DFT results

With vdW-DF3-opt2, we obtain for SrMg5 in P6/mmm, hexagonal a bulk modulus of 30 GPa.
With PBEsol, we obtain for ZnZrO3 in Pnma, orthorhombic a bulk modulus of 186 GPa.
With HSE06, we obtain for BaZn2 in Imma, orthorhombic a bulk modulus of 27 GPa.
Calculations on Ca3NbN3 in Cmcm with PET-OMat-S (machine-learned potential) yield a bulk modulus of 78 GPa.
Calculations on VMn in Imma with r2SCAN yield a bulk modulus of 255 GPa.
With PET-MAD-S 1.6 (machine-learned potential), we obtain for La2Au6Al in P-3m1, trigonal a bulk modulus of 93 GPa.
With r2SCAN, we obtain for CaGeSeO6 in P312, trigonal a bulk modulus of 130 GPa.
With PBEsol, we obtain for Ba2Sc2O5 in P4/mmm a bulk modulus of 117 GPa.
With PET-OMat-S (machine-learned potential), we obtain for FeAlSi2 in Cmcm, orthorhombic a bulk modulus of 150 GPa.
Calculations on KBe4As3 in P4/mmm with PET-OMAD-S (machine-learned potential) yield a bulk modulus of 48 GPa.
With BEEF-vdW, we obtain for Fe3Cu in P4/mmm, tetragonal (keeping the Fe3Ir lattice) a bulk modulus of 101 GPa.
Calculations on Ga2NP in Pmn2_1, orthorhombic with r2SCAN yield a bulk modulus of 121 GPa.
Calculations on NbRu2Zn in Fm-3m, cubic (keeping the WRu2Zn lattice) with MACE-MPA-0 (machine-learned potential) yield a bulk modulus of 291 GPa.
With r2SCAN, we obtain for HgMg3S3Te in R3m, rhombohedral a bulk modulus of 52 GPa.
With SevenNet-0+D3(BJ) (machine-learned potential), we obtain for RbAgSiCl6 in P312, trigonal a bulk modulus of 16 GPa.
Calculations on TiGaCl6 in R-3, rhombohedral with r2SCAN yield a bulk modulus of 33 GPa.
Experiment gives TlInTe2 (I4/mcm) a bulk modulus of 19.4 GPa (tetragonal TlSe-type (B37), powder, high-pressure synchrotron XRD). Calculations on tetragonal TlInTe2 in I4/mcm, tetragonal with r2SCAN yield a bulk modulus of 23 GPa.
With PBEsol, we obtain for LiVRhTl in F-43m, cubic (keeping the LiTaRhTl lattice) a bulk modulus of 107 GPa.
With SevenNet-0 (machine-learned potential), we obtain for Cs2NaP in P6_3/mmc, hexagonal a bulk modulus of 17 GPa.
With PET-OMat-S (machine-learned potential), we obtain for Ca2Ni4AgAs3 in P-4m2, tetragonal a bulk modulus of 98 GPa.
With r2SCAN, we obtain for In6N2P3As in P3m1, trigonal a bulk modulus of 77 GPa.
In the lab, ZrS2 (P-3m1) shows a bulk modulus of 32.7 GPa (powder, synchrotron XRD without pressure medium). Calculations on ZrS2 in P6_3mc, hexagonal with rev-vdW-DF2 yield a bulk modulus of 37 GPa.
With r2SCAN, we obtain for Y2IrZn in P4/mmm, tetragonal a bulk modulus of 90 GPa.
With PBEsol, we obtain for Sr2AgSb in Fm-3m, cubic a bulk modulus of 38 GPa.
Calculations on CsBe4Bi3 in P4/mmm, tetragonal with r2SCAN yield a bulk modulus of 33 GPa.
Calculations on Ba2WAlO6 in Fm-3m, cubic with r2SCAN yield a bulk modulus of 183 GPa.
Calculations on Cu2Al in I4/mmm with PBEsol yield a bulk modulus of 146 GPa.
With PET-MAD-S 1.6 (machine-learned potential), we obtain for ScGaGe in Cmcm a bulk modulus of 84 GPa.
With PBEsol, we obtain for Pb4CaO5 in I4/m, tetragonal a bulk modulus of 45 GPa.
Calculations on NbMo in Pm-3m with HSE12s yield a bulk modulus of 240 GPa.
With r2SCAN, we obtain for CaPbHgO2Cl2 in Cm, monoclinic a bulk modulus of 48 GPa.
With MACE-MPA-0 (machine-learned potential), we obtain for NaO2Br in C2/c (on the lattice of NaO2Cl) a bulk modulus of 31 GPa.